DFT results

## hexagonal MoPt2 in #191
MACE-MPA-0 (machine-learned potential) results
mean atomic volume: 15.5 A^3/atom
experiment: MoPt2 (Immm): volume 14.77 Å³/atom (diffraction)

## SnGeSi4N8 in Pm
PBEsol results
remark: doubtful
harmonic average of the effective mass of holes over crystal directions: 1.451 mₑ

## rhombohedral BaCa2Ag2Ga2 in #166
PET-OMat-S (machine-learned potential) results
elastic constant C44: 14.59 GPa
polycrystalline Poisson's ratio ν (Hill average): 0.303
polycrystalline longitudinal elastic wave velocity vl: 3.249 km/s
vt (polycrystal): 1.728 km/s
Debye temperature from elastic constants: 187.3 K

## tetragonal zinc molybdenum oxide in #88
PBEsol results
lowest Γ-point phonon frequency excluding acoustic modes (imaginary reported as negative): -75.41 1/cm

## AuCuS in Cmcm
PET-MAD-S 1.6 (machine-learned potential) results
polycrystalline shear modulus in the Voigt-Reuss-Hill approximation: 20.01 GPa
VRH-averaged elastic modulus E: 54.09 GPa
polycrystalline Poisson's ratio ν (Hill average): 0.352
polycrystalline longitudinal elastic wave velocity vl: 3.171 km/s
vt (polycrystal): 1.516 km/s
Debye temperature from elastic constants: 191.6 K

## monoclinic PtCu5 in #10
vdW-DF2 results
remark: without LO-TO splitting
top zone-centre optical mode: 208 1/cm

## monoclinic Ni3Sb4 in #12
N12 results
D(E) averaged from about 0.2 eV below to about 0.2 eV above EF: 0.466 states/eV per atom

## CsCl-type CsBr in Pm-3m
evGW@r2SCAN results
calculated minimum direct energy gap: 7.846 eV
experiment: band gap 7.3 eV

## TePCl in P3m1
HSE06+D3 results
calculated minimum direct energy gap: 1.730 eV
polycrystalline shear modulus in the Voigt-Reuss-Hill approximation: 19.41 GPa
VRH-averaged elastic modulus E: 47.65 GPa
elastic constant C11: 97.31 GPa
elastic constant C12: 20.44 GPa
elastic constant C13: 11.34 GPa

## hexagonal Ta6Sn2As in #189
PBEsol results
compression modulus: 185 GPa

## C18H12N2Se2 in P-1, at 4 GPa
rVV10 results
d_max from C to its first coordination shell: 1.438 Å
change in cell volume: -13.71 %

## Ti4CoNiAl5 in Pm, -1% biaxial strain in the (010) plane
HISS results
mean atomic volume: 14.8 A^3/atom

## rhombohedral Li3MoO3H3 in #146
r²SCAN results
electron effective mass m*: 4.02 mₑ

## rhombohedral caesium iodate in #160, -0.8% biaxial strain in the (0001) plane
PET-OMat-S (machine-learned potential) results
remark: without LO-TO splitting
top zone-centre optical mode: 738 1/cm

## rhombohedral NbV2C2 in #166
PBEsol results
D(E) averaged from about 0.2 eV below to about 0.2 eV above EF: 0.523 states/eV per atom

## ZrIrSi in P-62m
PBEsol results
formation enthalpy: -1.14 eV atom⁻¹

## tetragonal MgHg2Be2Se5 in #119
revTPSS results
calculated minimum direct energy gap: 0.970 eV

## rhombohedral CaTiCl6 in #166
PBEsol results
one-third of the trace of the high-frequency dielectric tensor: 2.611
n∞ (orientational average): 1.616
extraordinary minus ordinary refractive index: 0.206

## tetragonal Mo2Al3 in #139
MACE-MPA-0 (machine-learned potential) results
compression modulus: 159 GPa

## cubic cesium hexafluorovanadate(V) in #216
HSE06 results
calculated minimum direct energy gap: 5.225 eV

## tetragonal Y3Sc2In2N7 in #139
r²SCAN results
mean atomic volume: 13.3 A^3/atom

## La2Bi4O8BrCl in I4/mmm
PBEsol results
mean atomic volume: 17.7 A^3/atom

## cubic Ag2HfSO6 in #225, at 2.5 GPa
PET-OMat-S (machine-learned potential) results
mean atomic volume: 10.7 A^3/atom

## Ba2SrIrS6 in Fm-3m
MS2 results
remark: doubtful: a missing or small moment may come from starting with too little spin, or none
D(E) averaged from about 0.2 eV below to about 0.2 eV above EF: 1.361 states/eV per atom

## hexagonal W2MoSe6 in #187, at 1 GPa
DD-RSH-CAM results
calculated VBM–CBM gap: 1.42 eV

## tetragonal Pd5Ag2Se in #107
PBEsol results
D(E) averaged from about 0.2 eV below to about 0.2 eV above EF: 0.477 states/eV per atom
polycrystalline shear modulus in the Voigt-Reuss-Hill approximation: 28.30 GPa
VRH-averaged elastic modulus E: 79.69 GPa
elastic constant C11: 148.9 GPa
elastic constant C12: 139.9 GPa
elastic constant C13: 125.0 GPa

## W2Re2S7Te in Pm
vdW-DF3-opt1 results
remark: doubtful: it includes the strain energy of another functional's geometry
formation enthalpy: -0.61 eV atom⁻¹

## tetragonal ZrAg5 in #123
PBEsol results
mean atomic volume: 17.4 A^3/atom

## Cs2BaGe2Te4 in C2/m
MACE-MPA-0+D3(BJ) (machine-learned potential) results
lowest Γ-point phonon frequency excluding acoustic modes (imaginary reported as negative): 25.55 1/cm

## tetragonal SiGe7 in #115
r²SCAN results
Debye temperature from elastic constants: 397.2 K

## orthorhombic PbCdSnTe3 in #44
PET-OMat-S (machine-learned potential) results
lowest Γ-point phonon frequency excluding acoustic modes (imaginary reported as negative): -39.85 1/cm

## monoclinic Fe2PtCu8 in #12
PET-OMat-S (machine-learned potential) results
remark: without LO-TO splitting
top zone-centre optical mode: 245 1/cm